DFT results

V4GaS8 (F-43m, cubic) / r²SCAN / absolute spin polarisation at the Fermi level: 100 % / energy of the lowest non-ferromagnetic order relative to the ferromagnetic state: 13 meV per magnetic atom
HfSeS (R3m) / PBE / total magnetic moment per atom: 0.0 μB/atom
WVO4 (I41md, tetragonal) / r²SCAN / maximum local magnetic moment: 1.69 Bohr magnetons / saturation magnetic polarisation J_s: 0.54 T / absolute spin polarisation at the Fermi level: 100 % / energy of the lowest non-ferromagnetic order relative to the ferromagnetic state: 7 meV per magnetic atom
Mo3Te3Se (R-3, rhombohedral) / r2SCAN+rVV10 / density ρ: 7.17 g/cm^3 / cohesive energy: 4.39 eV per atom / electronic DOS g(E_F): 0.51 per eV per atom
Os6GaB3 (P-6m2) / r²SCAN / modulus of rigidity (G): 203 GPa / Young's modulus: 509 GPa
G-phase Fe16Nb6Si7 / PBEsol+DMFT at 600 K with a fixed double counting, paramagnetic / E_g (DMFT, paramagnetic): 0.0 eV / DMFT mass enhancement 1/Z: 1.6 / Sommerfeld coefficient γ per formula unit from DMFT: 114.5 mJ/(mol K²) / largest equal-time local moment along one axis in DMFT: 1.88 Bohr magnetons / largest long-lived local moment along one axis in paramagnetic DMFT: 0.6 Bohr magnetons
titanium dioxide(B) (C2/m, monoclinic) / r2SCAN+rVV10 / K_0: 203 GPa; vs experiment: TiO2 (rutile, P42/mnm): bulk modulus = 222 GPa (298 K)
Y3Co2Se2 (R-3m) / LDA / cell volume per atom: 20 Å³ per atom
strontium carbonate (Pmmn, orthorhombic) / PBE / formation enthalpy: -2.2 eV per atom; vs experiment: SrCO3 (Pnma): formation enthalpy = -1218.4 kJ/mol (298 K)
LuSc3O6 (C2/c) / PBE / cell volume per atom: 13 Å³ per atom
V2OF3 (Cmcm, orthorhombic) / r²SCAN (remark: the magnetic order is undecided) / total magnetic moment per atom: 0.8 μB/atom
AuZnLiO2 (R3m, rhombohedral) / r2SCAN+rVV10 / density ρ: 8.13 g/cm^3 / cohesive energy: 3.81 eV per atom
Lu2PbSe4 (P2/m, monoclinic) / PBEsol, at 300 K with vibrations / vibrationally corrected PBEsol equilibrium volume at room temperature: 28.11 Å³ per atom
manganese tellurite (Pnma, orthorhombic) / r²SCAN / computed lowest direct bandgap: 2.50 eV
V2BeN4 (I-4, tetragonal), spin-paired calculation / r²SCAN / formation enthalpy: -0.8 eV per atom
Mn2Rh3As (P-3m1) / r²SCAN / density ρ: 9.74 g/cm^3 / formation energy ΔE_cp relative to the most competing phases: 31 meV atom⁻¹ / cohesive energy: 4.74 eV per atom / electronic DOS g(E_F): 0.29 per eV per atom
CoFeF6 (Imma) / r2SCAN+U / computed VBM–CBM gap: 2.2 eV
InGdCs2O4 (P21, monoclinic), U: 5, valence: 3 / r2SCAN+U, with Gd³⁺ and U = 5 eV / energy position of the topmost occupied 4f state from r²SCAN+U: -4.4 eV / lowest-lying empty 4f level position calculated with r2SCAN + Hubbard U: 7.4 eV
Ni3Fe3O8 (R-3m), transition: Curie / r2SCAN linear response, mean field / Curie temperature T_C in the mean-field approximation (linear-response method): 1079 K
Ni2SrO4Br (P21/m, monoclinic) / r2SCAN+rVV10 / formation enthalpy: -1.6 eV per atom
CsRbSn2I6 (Pm) / HSEsol / cell volume per atom: 45 Å³ per atom
silver bismuth sulfide (I41/amd, tetragonal) / r²SCAN / total magnetic moment per atom: 0.0 μB/atom
CuPtRhFe (F-43m, cubic) / r²SCAN / density ρ: 13.02 g/cm^3 / cohesive energy: 5.15 eV per atom / electronic DOS g(E_F): 0.273 per eV per atom
arsenic trisulfide (Cm, monoclinic) / HSE06 / computed VBM–CBM gap: 2.1 eV; vs experiment: As2S3 (amorphous): optical gap = 2.41 eV (295 K, Tauc plot)
YNaTe2 (R-3m, rhombohedral) / PBE / computed lowest direct bandgap: 2.13 eV
MgAgF3 (R-3, rhombohedral) / r²SCAN / computed lowest direct bandgap: 2.47 eV
Tl2SiCl6 (Fm-3m, cubic) / r2SCAN+rVV10 / density ρ: 4.89 g/cm^3 / formation energy ΔE_cp relative to the most competing phases: 33 meV atom⁻¹ / cohesive energy: 3.27 eV per atom
cubic dicalcium germanide, temperature: 900, doping: 20 / r²SCAN / n-type conductivity mass at 900 K and a doping level of 10²⁰ cm⁻³: 0.62 m₀ / complexity factor (n-type, 10²⁰ carriers/cm³, 900 K): 2.3 / doping-optimised n-type power factor along the most favourable axis at 900 K for a 10 fs scattering time: 40.4 μW/(cm K²) / p-type conductivity mass at 900 K and a doping level of 10²⁰ cm⁻³: 4.01 m₀ / p-type N_v*K* at 900 K and a carrier density of 10²⁰ cm⁻³: 2.9 / peak thermoelectric power factor (PF) for holes along the most favourable axis at 900 K with a constant relaxation time of 10 fs: 67.2 μW/(cm K²)
Mn2OsO6H3 (P63cm, hexagonal) / r2SCAN+rVV10 (remark: the magnetic order is undecided) / total magnetic moment per atom: 0.6 μB/atom
Ru12SrNa2O24 (I4/m, tetragonal) / r²SCAN / formation enthalpy: -1.3 eV per atom
chromium(II) fluoride (C2/m, monoclinic) / r2SCAN+U / cell volume per atom: 14 Å³ per atom; vs experiment: CrF2 (P21/c): volume = 12.96 Å³/atom (diffraction)
LiAg2Sb (Fm-3m) / PBE / cell volume per atom: 19 Å³ per atom